PET-OMat-S (machine-learned potential) run on VNb3N4 in No. 187 finished: volume = 10 Å³ per atom
DFT (PBEsol) run on cesium hexafluorogermanate in No. 225 (remark: without LO-TO splitting) finished: highest zone-center phonon frequency = 571 cm⁻¹ [lab value: highest zone-centre phonon 614 cm⁻¹ (powder, Raman)]
DFT (PBEsol) run on alpha-boron in No. 166, -1% biaxial strain in the (0001) plane (remark: doubtful) finished: mean electron effective mass = 1.02 electron masses [lab value: unstrained B (β-rhombohedral, R-3m): electron mass 4.5 m_e]
LAK run on Li4ClF3 in No. 221 (remark: doubtful: the cell and its end members may not have kept one structure) finished: energy of mixing from LiCl and LiF in the Fm-3m structure = 186.8 meV/atom
DFT (PBEsol) run on B2 YZn in Pm-3m, -3% uniaxial strain along [001] finished: density = 5.917 g/cm³, mean distance to the nearest neighbour = 3.042 Å, shortest distance from Y to its first shell of neighbours = 3.042 Å, longest distance from Y to its first shell of neighbours = 3.042 Å, mean transverse strain = 1.107 %
HSE06 hybrid DFT run on aluminum antimonide finished: calculated band gap = 1.7 eV [lab value: band gap 1.62 eV (300 K)]
WC run on scandium dihydride in No. 225, on the lattice of LuH2 finished: calculated band gap = 0.0 eV
DFT (PBEsol) run on hexagonal lanthanum oxide in No. 164 (remark: doubtful) finished: hole mass (harmonic mean over directions) = 1.618 m_e
DFT (PBE) run on L12 Al3Li finished: density of states within about 0.2 eV of the Fermi level = 0.314 states/eV per atom, mean Fermi velocity = 12.03 10⁵ m/s
DFT (PBEsol) run on löllingite (iron diarsenide), +3% uniaxial strain along [100] finished: energy relative to the unstrained cell = 11.23 meV/atom, uniaxial stress, positive in tension = 8.197 GPa
Stillinger-Weber (force field) run on wurtzite cadmium telluride finished: volume = 34 Å³ per atom [lab value: CdTe (F-43m): volume 34.01 Å³/atom (diffraction)]
DFT (PBEsol) run on Zr2TiN3 in No. 164, on the lattice of HfZr2N3 finished: density of states within about 0.2 eV of the Fermi level = 0.373 states/eV per atom, Drude plasma energy (mean over directions) = 6.928 eV, Drude plasma energy (in the basal plane) = 6.804 eV, Drude plasma energy (along c) = 7.170 eV, resistivity times mean free path, ρλ (mean over directions) = 7.825 10⁻¹⁶ Ω m², resistivity times mean free path, ρλ (in the basal plane) = 7.848 10⁻¹⁶ Ω m²